formula; space group; case; functional; result; measured
orthorhombic MgGeN2; Pna21; -; PET-OMat-S (machine-learned potential); cell volume per atom 12.1 Å^3/atom; -
gamma-AlH3; -; -1.5% (010) biaxial strain; GGA-PBEsol; "unit-cell edge length a 5.344 Å; b lattice parameter 7.414 Å; unit-cell parameter c 5.665 Å; crystal density 1.332 g/cm^3; average nearest-neighbor distance ⟨dNN⟩ 1.703 Å; minimum first-shell distance around Al 1.677 Å"; "AlH3 (Pnnm): a = 5.381, b = 7.356, c = 5.775 Å (synchrotron X-ray powder diffraction, on the paper's own axes); unstrained AlH3 (R-3c): density = 1.42 g/cm³"